First-principles data

formula	space group	case	functional	remark	result	experiment
2H-CuGaO2	P63/mmc	-	vdW-DF2	-	V/N 12.4 Å3/atom	CuGaO2 (R-3m): volume 11.32 Å³/atom (diffraction)
C$_{3}$GeSi$_{4}$	P$\bar{4}$m2	-	LDA	-	average DOS within approximately ±0.2 eV of the Fermi level 0.176 states/eV per atom	-
LaO$_{6}$Pb$_{2}$Ta	C2/m	-	SevenNet-l3i5+D3(BJ) (machine-learned potential)	-	bulk modulus K 108 GPa	-
SnV2S6	-	sheet, on the lattice of SnPt2S6	PBE	-	mean NN distance 2.440 Å; vertical height h between the lowest and highest atoms 2.695 Å; mean distance between the vanadium site and the 6 closest atoms 2.419 Å	-
macedonite (O$_{3}$PbTi)	-	-	r2SCAN	-	energy relative to the Pm$\bar{3}$m phase -21.72 meV/atom	-
BeCaO$_{4}$	P2$_{1}$/c	-	PBEsol	-	bulk modulus K 135 GPa	-
Lu$_{2}$NiSi$_{3}$	Pnnm	-	PBE	-	highest spin moment of any atom 0.000 μB	-
As$_{2}$CsF$_{12}$Tl	P$\bar{1}$	(001) plane strained biaxially by -3.6%, remaining dimensions unchanged	PBE	-	ΔE vs. the undeformed cell 6.813 meV/atom; mean in-plane normal stress in the tension-positive convention -1.231 GPa	-
CuGaSSe	Pmm2	-	GW (G₀W₀@PBE)	-	calculated band gap 0.44 eV	CuGaSSe (I-42d): optical gap 1.92 eV (absorption)
MgZn4O5	Cm	+1% biaxial strain in the (100) plane, other dimensions held	PBEsol	-	ΔE vs. the undeformed cell 2.058 meV/atom; mean in-plane normal stress in the tension-positive convention 3.057 GPa	-
InB5N6	R32	-	LDA	-	hole conductivity effective mass (directional harmonic mean) 0.915 m0	-
HgS$_{2}$Te$_{2}$Zn$_{3}$	P3m1	ε$_{biax}$ = -1% in the (0001) plane	PET-OMAD-S (machine-learned potential)	-	ΔE vs. the undeformed cell 1.445 meV/atom; mean in-plane normal stress in the tension-positive convention -0.947 GPa	-
AgCuSi$_{4}$Zr$_{2}$	P$\bar{4}$m2	uniaxial strain ∥ [110]: -0.5%	LDA	-	V/N 15.5 Å3/atom	-
AlW$_{7}$	Cmmm	-	r2SCAN	-	V/N 15.8 Å3/atom	-
Ag$_{7}$InSe$_{4}$	C2/m	-	PBEsol	without LO-TO splitting	highest Γ-point phonon frequency 237 1/cm	-
NaCl-type LaP	-	-	PBEsol	-	bulk modulus K 78 GPa	bulk modulus 67 GPa
GaAlAsSb	R3m	-2% biaxial strain in the (0001) plane	PBE+D3(BJ)	-	V/N 25.4 Å3/atom	-
Mg2ZrTiO6	Pmm2	-	HSEsol	-	calculated band gap 3.98 eV	-
Hg$_{2}$SSe	P3m1	-	LDA	-	V/N 26.4 Å3/atom	-
tetragonal perovskite BaO$_{3}$Ti	-	uniaxial strain ∥ [110]: +2.4%	HSEsol	-	calculated minimum direct band gap 3.375 eV	unstrained BaO3Ti (tetragonal, P4mm): smallest direct gap 3.13 eV (single crystal, 298 K, from k^2 extrapolation, optical absorption edge)
O$_{5}$Ta$_{2}$	Pmmn	uniaxial strain ∥ [001]: +3%	PBEsol	-	CBM effective mass 0.54 m0	-
MgSiN2	P3m1	-	PBE	-	V/N 11.1 Å3/atom	-
N$_{4}$PbSi$_{2}$	I$\bar{4}$2d	-	SevenNet-0 (machine-learned potential)	-	arithmetic mean of the Voigt and Reuss shear moduli 56.48 GPa; Young's modulus (Voigt–Reuss–Hill average) 150.7 GPa; elastic tensor component C$_{11}$ 221.7 GPa; elastic tensor component C$_{12}$ 109.7 GPa; elastic tensor component C$_{13}$ 134.1 GPa; elastic tensor component C$_{33}$ 169.2 GPa	-
PtSSe	C2	-	LDA	-	average DOS within approximately ±0.4 eV of the Fermi level 0.205 states/eV per atom	-
AgCr$_{2}$CuO$_{4}$	C2/m	[100]–[010] shear strain: +6.75%	LDA	-	magnetic moment 0.75 μB/atom	-
CuAu-ordered GaInSb$_{2}$	-	-	PBEsol	-	V/N 31.5 Å3/atom	-
BaCaTa2O6	I-42m	-	MACE-MPA-0 (machine-learned potential)	without LO-TO splitting	highest Γ-point phonon frequency 664 1/cm	-
GeSiTi$_{2}$	Pmmm	ε$_{biax}$ = -1.5% in the (001) plane	PBEsol	-	average DOS within approximately ±0.2 eV of the Fermi level 0.598 states/eV per atom; ΔE vs. the undeformed cell 5.436 meV/atom; mean in-plane normal stress in the tension-positive convention -3.894 GPa	-
S$_{8}$Se$_{2}$Sn$_{5}$	P$\bar{3}$m1	P$\bar{3}$m1 ordering, 20% unlike pairs	PBE+D3(BJ)	-	hole conductivity effective mass (directional harmonic mean) 0.556 m0; energy difference ΔE with respect to the P3m1 ordered configuration 0.126 meV/atom	-
BaPt$_{2}$S$_{3}$	P4$_{1}$2$_{1}$2	(001) plane strained biaxially by +1.6%, remaining dimensions unchanged	PET-OMAD-S (machine-learned potential)	-	ΔE vs. the undeformed cell 4.832 meV/atom; mean in-plane normal stress in the tension-positive convention 2.003 GPa	-
B$_{2}$Te$_{3}$	R$\bar{3}$c	-	r2SCAN+rVV10	without LO-TO splitting	highest Γ-point phonon frequency 675 1/cm	-
GeNiTi	P4/nmm	-	TPSS	doubtful: it includes the strain energy of another functional's geometry	ΔH$_{f}$ -0.67 eV/atom	-